Simulation summary

DFT (LDA) gives TaMoCo4Ni2 in Amm2 ((010) biaxial strain, ε = -0.8%) a density of states N(E) averaged over approximately EF ± 0.2 eV of 0.855 states/eV per atom, a spin polarisation in the vicinity of the Fermi level of -20.25 %, a maximum atom-resolved spin moment of 0.138 μB, an E(ε) − E(0) of 2.424 meV per atom and a half-trace of the in-plane stress tensor (compression negative) of -4.251 GPa.

SevenNet-0+D3(BJ) (machine-learned potential) predicts that In2Ga6Se5S3 in P3m1 has a B0 of 31 GPa.

GW (G0W0 from PBE) predicts that 3R-molybdenum diselenide (-3% (0001) biaxial strain, out-of-plane dimension fixed) has a calculated E_gap of 1.0 eV. Measurements on MoSe2 (3-layer polytype, R3m) find an optical gap of 1.4 eV (nanostructure, 2 layers, 4 K, photoluminescence).

DFT (LDA) gives ω-tungsten diboride ((10-10) biaxial strain, ε = -2.4%) a V/N of 9 Å^3/atom. Measurements on unstrained WB2 (P63/mmc) find a volume of 8.91 Å³/atom (diffraction).

DFT-PBEsol gives rock salt lanthanum nitride a V/N of 18 Å^3/atom. Experimentally, it has a volume of 18.62 Å³/atom (diffraction).

DFT (r2SCAN) predicts that Ta4MoC5 in R-3m has a calculated E_gap of 0.0 eV.

PET-OMat-S+D3(BJ) (machine-learned potential) predicts that W3S5Se in Cm has a V/N of 18 Å^3/atom.

MACE-MPA-0 (machine-learned potential) predicts that Co2NiSi6 in P-3m1 ((11-20) biaxial strain, ε = +2.4%) has a V/N of 13 Å^3/atom.

DFT-PBE predicts that Pt2SiGe in Pmc21 (+0.5% biaxial strain in the (001) plane) has a lattice constant a of 3.708 Å, a b lattice parameter of 6.133 Å, a lattice parameter c of 5.712 Å, a mass per unit volume of 12.55 g/cm^3, an average distance from each atom to its closest neighbor of 2.450 Å and a minimum distance from Pt to its nearest neighbors of 2.402 Å.

DFT-PBE gives NbMoGe2Si2 in F222 (-1.5% axial strain in the [100] direction) a density of states N(E) averaged over approximately EF ± 0.2 eV of 0.465 states/eV per atom, an E(ε) − E(0) of 3.239 meV per atom and a tension-positive uniaxial stress of -4.539 GPa.

WC predicts that germanium ditelluride in P42/mnm has a density of states N(E) averaged over approximately EF ± 0.2 eV of 0.823 states/eV per atom.

DFT (r2SCAN) gives β-zirconium in Im-3m (P = 1 GPa) a density of states N(E) averaged over approximately EF ± 0.2 eV of 1.733 states/eV per atom and a mean magnitude of the group velocity on the Fermi surface of 4.151 10⁵ m/s.